DFT results

When Ni3Sn-type AlLa3 is calculated with r2SCAN, the formation enthalpy is -0.3 eV atom⁻¹.
When ZrNi3Ga2 (P63/mmc) is calculated with r2SCAN, the formation enthalpy is -0.5 eV atom⁻¹.
We ran r2SCAN+rVV10 on C14H8AuFeN7 (C2/m) and found that its formation enthalpy is 0.1 eV atom⁻¹.
We ran r2SCAN+U on SrCaCoF6 (P-31c) and found that its formation enthalpy is -3.5 eV atom⁻¹.
We ran r2SCAN on VMn2CoIr2Ga2 (P-4m2) and found that its formation enthalpy is -0.4 eV atom⁻¹.
When Bi2Ti3Hf (No. 12) is calculated with r2SCAN, the formation enthalpy is -0.1 eV atom⁻¹.
We ran r2SCAN on VYBa2O6 (No. 225) and found that its formation enthalpy is -3.2 eV atom⁻¹.
When Cu2YKO4 (No. 123) is calculated with r2SCAN+U, the formation enthalpy is -1.9 eV atom⁻¹.
We ran r2SCAN on Ga2IrMg (No. 14) and found that its formation enthalpy is -0.6 eV atom⁻¹.
We ran r2SCAN on BaCaGa2 (P4/mmm) and found that its formation enthalpy is -0.4 eV atom⁻¹.
We ran r2SCAN on LaCuPuS4 (P-1) and found that its formation enthalpy is -1.7 eV atom⁻¹.
When SrCaZn (P4/mmm) is calculated with r2SCAN, the formation enthalpy is -0.1 eV atom⁻¹.
When Ca9O2F14 (P-3) is calculated with r2SCAN, the formation enthalpy is -4.0 eV atom⁻¹.
We ran r2SCAN on Mg3Rh3Si8 (F-43m) and found that its formation enthalpy is -0.4 eV atom⁻¹.
When NbHfEuNaO6 (No. 216) is calculated with r2SCAN, the formation enthalpy is -3.2 eV atom⁻¹.
We ran r2SCAN on alpha-MoCs2O4 and found that its formation enthalpy is -2.3 eV atom⁻¹. Experiment gives it a formation enthalpy of -1510 kJ/mol, or -2.24 eV/atom (298 K, thermochemical tables).